Computed values

compound	space group	system	functional	remark	result	experimental value
Re3MoO12	P4/mmm	neutral Re interstitial, 32-atom cell, from the pure elements	DFT-r2SCAN	doubtful	formation energy E_f 3.17 eV	-
MgZn3O4	P3m1	-	HSE06@PBE	-	theoretical largest spacing between adjacent energy levels near the Fermi level 3.018 eV; theoretical HOMO-LUMO energy gap ΔE_HL 3.018 eV	MgZn3O4 (alloy, P63mc): band gap 3.83 eV (film, optical absorption)